Simulation summary

r²SCAN+rVV10 predicts that the (112̄) surface of Bi₅Ga₂O₁₂ (space group C2/m) has a work function of 5.8 eV. r2SCAN gives RbInTe₂ (space group I4/mcm) a magnetic moment of 0.0 μB/atom. the study of doping limits (r²SCAN, against HSE06's band edges) predicts that Cu₂HgSnSeS₃ (space group Cm) has a n-type doping limit below the conduction-band bottom of -0.135 eV and a p-type doping limit above the valence-band top of 0.19 eV. r2SCAN predicts that Pr₂Rh₅B₄ (space group Fmmm) (remark: 4f moments left out) has a magnetic moment of 0.0 μB/atom. HSE06, as a correction to r²SCAN+rVV10 gives the (001) surface of SrSnO₂ (space group P2₁/m) an ionisation energy by HSE06 at the most stable face of 5.72 eV and an electron affinity by HSE06 of 3.12 eV. r²SCAN+rVV10 gives the (201̄) surface of HfMoSb₄ (space group Cm) a surface energy of 0.9 J/m2. r2SCAN gives Sc₆AsS₄ (space group Cmcm) a surface energy of the lowest termination of the easiest face of 0.79 J/m² and a work function of the lowest termination of the easiest face of 3.00 eV. r2SCAN gives the (201) surface of Ta2CoB2 (space group P4/mbm) (remark: on (201), with the saddle 0.64 eV below the gas) a barrier to splitting gaseous H2O in r2SCAN of 0.00 eV. HSE06 gives K₃Cr(O₂)₄ (space group I4̄2m) a computed least direct gap of 4.00 eV, a density of 2.83 g/cm³ and an energy above competing phases of 201 meV/atom. Experimentally, K3Cr(O2)4 (I-42m) has a density of 2.89 g/cm³ (tetragonal). r2SCAN predicts that the neutral point defect V_Se in Dy₂MgSe₄ (space group Fd3̄m) (selenium-rich environment) has a formation energy of 4.8 eV. HSE06 gives LiGeBO4 (space group I-4) a volume of 10 Å³/atom. In the lab, it shows a volume of 9.99 Å³/atom (diffraction). r2SCAN predicts that the (110) surface of Ti2Nb3Mo4 (space group I4/mmm) has a work function of 4.6 eV. the study of doping limits (r²SCAN, against HSE06's band edges) gives Mg₃In₂S₆ (space group R3) a n-type doping limit below the conduction-band bottom of 0.28 eV. HSE06 gives Sr3SiO5 (space group P4/ncc) a computed least direct gap of 5.51 eV, a computed band gap with spin-orbit coupling of 5.49 eV, a density of 4.63 g/cm³ and an energy above competing phases of 6 meV/atom. HSE06 predicts that Mg₃CdS₄ (space group P4̄3m) has a volume of 23 Å³/atom. DD-RSH-CAM with spin-orbit coupling predicts that Sb(BF4)F4 (space group P21/c) has a computed excess of the least direct gap over the band gap by DD-RSH-CAM of 0.00 eV. r2SCAN gives LaMg₄Ni₂ (space group P4₂/mnm) a magnetic moment of 0.0 μB/atom. r²SCAN+rVV10 gives CaCdGa (space group Pnma) a volume of 23 Å³/atom. r²SCANh predicts that Sr7Mg16PdP16 (space group Cm) (remark: the magnetic order is undecided) has a magnetic moment of 0.0 μB/atom. r²SCAN, of the electrons alone, at long wavelengths gives BaHgO₂ (space group R3̄m) a refractive index of 1.851 and a birefringence of 0.271. r2SCAN gives TmRu₂Si₂ (space group I4/mmm) a volume of 16 Å³/atom. r2SCAN predicts that IrB₂ (space group Pmmn) has a shear modulus of 105 GPa and a Young's modulus of 282 GPa. r²SCANh gives NaInSn₂ (space group P2₁2₁2₁) a volume of 30 Å³/atom. r2SCAN predicts that BaSrZr₂O₆ (space group Cmmm) has a density of 5.78 g/cm³, an energy above competing phases of 22 meV/atom and a cohesive energy of 6.80 eV/atom.